Calculations on Sn2SeTe [R-3m] with PBE yield a density of 6.132 g/cm³, a mean distance to the nearest neighbour of 3.077 Å, a lattice constant a of 4.401 Å, a lattice constant c of 21.50 Å and a mean distance from the Sn site to its 6 nearest neighbours of 3.111 Å.

Calculations on Ti3AlC2 [P63/mmc] with SevenNet-l3i5 (machine-learned potential) yield a volume of 12.8 Å³/atom.

With PET-MAD-S 1.6+D3(BJ) (machine-learned potential), we obtain for ordered InTe0.5Se0.25S0.25 [P3m1, no. 156] (+4.5% biaxial strain in the (0001) plane, other dimensions held) an energy relative to the unstrained cell of 30.85 meV/atom and a mean in-plane stress, positive in tension of 3.184 GPa.

Calculations on Pb6S3SeTe2 [P2/m, no. 10] (+1.5% biaxial strain in the (001) plane) with PET-OMat-S (machine-learned potential) yield an energy relative to the unstrained cell of 2.419 meV/atom and a mean in-plane stress, positive in tension of 0.841 GPa.

With PBE, we obtain for Y2ScInN4 [R3m] (+1% biaxial strain in the (11-20) plane) a strain normal to the (11-20) plane of -0.551 %.

Calculations on TaPb2CGe2 [P3m1] with PBE yield a lattice constant a of 3.371 Å, a lattice constant c of 14.01 Å, a density of 9.064 g/cm³, a mean distance to the nearest neighbour of 2.517 Å, a shortest distance from Pb to its first shell of neighbours of 2.320 Å and a longest distance from Pb to its first shell of neighbours of 3.371 Å.

With rev-vdW-DF2, we obtain for W4SeTe7 [P3m1] (-3% uniaxial strain along [1-100], other dimensions held) a mean electron mass of 0.43 m_e.

Calculations on ZrS2 [P42/nmc] with GFN1-xTB (tight binding) yield a volume of 21.0 Å³/atom.

Calculations on wurtzite ZnSe (+1.5% biaxial strain in the (0001) plane, other dimensions held) with PBEsol yield a mean distance to the nearest neighbour of 2.463 Å, a shortest distance from Zn to its first shell of neighbours of 2.463 Å and a longest distance from Zn to its first shell of neighbours of 2.468 Å.

With r²SCAN, we obtain for intermetallic SrRh2 [Fd-3m, no. 227] a lowest optical phonon at the zone centre (negative if imaginary) of 76.96 cm⁻¹.

Calculations on InAl2BP4 [R3m, no. 160] with LDA yield a lowest optical phonon at the zone centre (negative if imaginary) of 55.55 cm⁻¹.

With PET-OMAD-S (machine-learned potential), we obtain for MoCSi [I4mm, no. 107] a lowest optical phonon at the zone centre (negative if imaginary) of 182.8 cm⁻¹.

Calculations on the copper aluminum chloride CuAlCl4 [P2/m, no. 10] (-2.4% uniaxial strain along [100]) with LDA (remark: doubtful: it includes the strain energy of another functional's geometry) yield an energy relative to the unstrained cell of -0.802 meV/atom.

Calculations on the copper gallium chromium selenide CuGaCr2Se6 [R3, no. 146] (-0.5% uniaxial strain along [0001]) with HSEsol yield a largest spin moment on one atom of 3.075 μB.

With MACE-MPA-0 (machine-learned potential), we obtain for Y3LuSi6N8O6 [Cm] a shear modulus (Hill average) of 92.04 GPa, a Young's modulus (Hill average) of 233.4 GPa, a Poisson's ratio (Hill average) of 0.268, a longitudinal speed of sound in a polycrystal of 7.805 km/s, a transverse speed of sound in a polycrystal of 4.395 km/s and an elastic Debye temperature of 638.0 K.

As measured, PtS2 (P-3m1) has a volume of 18.26 Å³/atom (diffraction). With PBE+D3(BJ), we obtain for PtS2 [P-3m1] a volume of 17.3 Å³/atom.

Calculations on the lead scandium niobium oxide Pb2ScNbO6 [Amm2, no. 38] with LDA yield a volume of 13.3 Å³/atom.

Calculations on PbSiGe2 [P1] with revTPSS yield a density of states within about 0.4 eV of the Fermi level of 0.119 states/eV per atom.

Calculations on Co2CS [Pmn21, no. 31] with RPBE yield a density of states within about 0.2 eV of the Fermi level of 0.759 states/eV per atom.

Calculations on YSc4AlN6 [Cm] with r²SCAN yield a hole mass (harmonic mean over directions) of 0.368 m_e.

Experiment gives unstrained WO3 (P21/c) an electron mass of 0.9 m_e (298 K, approximate value). With PBE, we obtain for WO3 [P-421m] (-2% biaxial strain in the (001) plane) (remark: doubtful) a mean electron mass of 0.26 m_e.

As measured, unstrained CaTiO3 (perovskite, Pnma) has a band gap of 3.5 eV (approximate). With LDA, we obtain for orthorhombic CaTiO3 [Pnma] (-1% biaxial strain in the (001) plane) a calculated band gap of 2.29 eV.

With PBE, we obtain for MoSi2-type AlAu2 [I4/mmm] a lowest optical phonon at the zone centre (negative if imaginary) of 80.76 cm⁻¹.

Calculations on ordered InSe0.5S0.5 [R3m, no. 160] (+1.5% uniaxial strain along [0001], other dimensions held) with LDA (remark: without LO-TO splitting) yield a top optical phonon of 271 cm-1.